DFT results

Mn3Co2O5 (R-3m) (-2.25% biaxial strain in the (11-20) plane, other dimensions held) was studied in GGA-PBE, where its density of states within about 0.2 eV of the Fermi level equals 0.809 states/eV per atom, its spin polarisation near the Fermi level equals -15.17 %, its largest spin moment on one atom equals 4.139 μB, its energy relative to the unstrained cell equals 9.554 meV/atom and its mean in-plane stress, positive in tension equals -7.172 GPa.
Experimentally, PbTiO3 (P4mm) has a volume of 12.68 Å³/atom (298 K, diffraction). Within r²SCAN, cubic perovskite PbTiO3 (input space group Pmmm, No. 47) is found to have a volume of 12.2 Å³/atom.
In the lab, KBe2BO3F2 (R-3c) shows a volume of 11.75 Å³/atom (291 K, diffraction). Within SevenNet-0 (machine-learned potential), KBe2BO3F2 (R-3c) is found to have a volume of 12.3 Å³/atom.
Mn3Co3Sn2 (Amm2) ((001) biaxial strain, ε = -3%) was studied in r²SCAN (remark: doubtful), where its energy relative to the unstrained cell equals 16.86 meV/atom and its mean in-plane stress, positive in tension equals -6.255 GPa.
A two-dimensional crystal of ordered WS1.5Se0.5 was studied in GGA-PBEsol (remark: doubtful), where its ionization potential equals 5.76 eV.
Experiment gives unstrained WSe2 (2H, P63/mmc) a band gap of 1.2 eV. Within r2SCAN+rVV10, WSe2 (P63/mmc) (with the lattice vectors of WS2) is found to have a calculated band gap of 0.79 eV.
In the lab, unstrained LaGaO3 (Pnma) shows a volume of 11.74 Å³/atom (diffraction). LaGaO3 (Imma) ((010) biaxial strain, ε = +1.5%) was studied in PET-MAD-S 1.6 (machine-learned potential), where its volume equals 12.0 Å³/atom.
Within rev-vdW-DF2, Ge2SbGaTe5 (P3m1) ((0001) biaxial strain, ε = +0.5%) is found to have a density of states within about 0.2 eV of the Fermi level of 0.291 states/eV per atom, an energy relative to the unstrained cell of 0.188 meV/atom and a mean in-plane stress, positive in tension of 0.361 GPa.